First-principles data

DFT-PBE run on Fe₂CoPt [No. 10], constrained to the Fe₂CoNi lattice finished: average DOS within approximately ±0.2 eV of the Fermi level = 0.808 states/eV per atom, mean magnitude of the group velocity on the Fermi surface = 3.223 10⁵ m/s, spin polarisation near the Fermi level = -50.64 %, largest local spin magnetic moment μ_spin = 2.605 Bohr magnetons
PBE0@PBE run on zirconium disulphide (ZrS₂) [No. 14], under biaxial strain of -0.8% in the (010) plane finished: computed minimum direct band gap = 2.530 eV
SCAN run on AuAl [Fd-3m] finished: lowest zone-center optical phonon frequency (negative if imaginary) = 47.43 cm⁻¹
MACE-MPA-0 (machine-learned potential) run on cubic barium metatitanate, under biaxial strain of -4.5% in the (001) plane, other dimensions fixed finished: strain energy = 77.96 meV atom⁻¹, mean biaxial stress (tension positive) = -23.95 GPa
PET-OMat-S (machine-learned potential) run on IrNi3Sn4 [R3m] (remark: without LO-TO splitting) finished: highest optical phonon frequency at Γ = 216 cm⁻¹
DFT-PBE run on B32 lithium aluminide, under biaxial strain of +1.5% in the (001) plane finished: volume = 16.3 Å3/atom
MS2 run on rock-salt vanadium(III) nitride [No. 225] finished: volume = 8.6 Å3/atom [observed: volume 8.77 Å³/atom (diffraction)]
MACE-MPA-0 (machine-learned potential) run on copper dialuminide (CuAl₂) [No. 139] (remark: without LO-TO splitting) finished: highest optical phonon frequency at Γ = 231 cm⁻¹